Simulation summary

We ran r2SCAN meta-GGA on Ba13W10O39 in R-3m and found that its mass per unit volume is 8.05 g/cc, its E_hull (compound itself excluded from the hull) is 58 meV atom⁻¹, its E_coh per atom is 6.30 eV atom⁻¹ and its D(EF) is 0.16 per eV per atom.

When CsCuSiTe2S in C2221 is calculated with r2SCAN+rVV10, the elastic shear modulus is 9 GPa and the Young's modulus of elasticity is 23 GPa.

We ran r2SCAN+rVV10 on BaSrCdMoO6 in P21 and found that its net magnetic moment μ is 0.0 μ_B/atom.

We ran HSE06 hybrid DFT on ThTeS in P4/nmm and found that its computed direct band gap is 0.86 eV and its computed electronic band gap Eg with SOC included is 0.50 eV.

When NaBa2La5Zn16Al8 in P4/mmm is calculated with r2SCAN+rVV10, the elastic shear modulus is 31 GPa and the Young's modulus of elasticity is 74 GPa.

We ran r2SCAN+rVV10 on Li2Bi2TeSe3 in R-3m and found that its heat of formation is -0.8 eV atom⁻¹.

When ordered Mg0.25Zn0.75O in Pmc21 is calculated with r2SCANh, the computed bandgap energy is 2.7 eV. In the lab, Mg0.25Zn0.75O (alloy, P63mc) shows a band gap of 3.83 eV (film, optical absorption).

We ran r2SCAN meta-GGA on YThC2As in Cmcm and found that its average volume per atom is 19 Å³/atom.

We ran r2SCAN meta-GGA on the (100) surface of B20 RhSi in P213 and found that its surface energy per unit area is 1.5 J/m2.

When BaTb2O4 in P21/m (no spin) is calculated with r2SCAN meta-GGA, the heat of formation is -3.6 eV atom⁻¹.

When CaLaSnSbO7 in Imma is calculated with r2SCAN meta-GGA, the mass per unit volume is 6.02 g/cc, the E_hull (compound itself excluded from the hull) is -25 meV atom⁻¹ and the E_coh per atom is 5.49 eV atom⁻¹.

When AgCuCdInS4 in I-4 is calculated with r2SCAN meta-GGA, the net magnetic moment μ is 0.0 μ_B/atom.

We ran r2SCAN meta-GGA on CsSc2Zr14Ga4Si10Sb2 in Cmmm and found that its mass per unit volume is 5.85 g/cc, its E_hull (compound itself excluded from the hull) is 25 meV atom⁻¹, its E_coh per atom is 5.50 eV atom⁻¹ and its D(EF) is 0.48 per eV per atom.

We ran r2SCAN meta-GGA on GdInO3 in P63cm (remark: the magnetic order is undecided) and found that its net magnetic moment μ is 0.5 μ_B/atom.

We ran r2SCAN, against HSE06's band edges on an As_Se center in antifluorite K2Se and found that its donor ionization energy is 2.34 eV, its EA − EV is 2.18 eV, its min(ET − EV, EC − ET) for the deepest defect level is 0.83 eV, its acceptor-related photoluminescence band maximum ħω_max is 1.75 eV and its classical carrier capture barrier ΔEb is 1.80 eV.

We ran r2SCANh on CuNbO3 in R3c and found that its computed bandgap energy is 1.6 eV. As measured, CuNbO3 (C2/m) has a band gap of 2.0 eV (approximate value).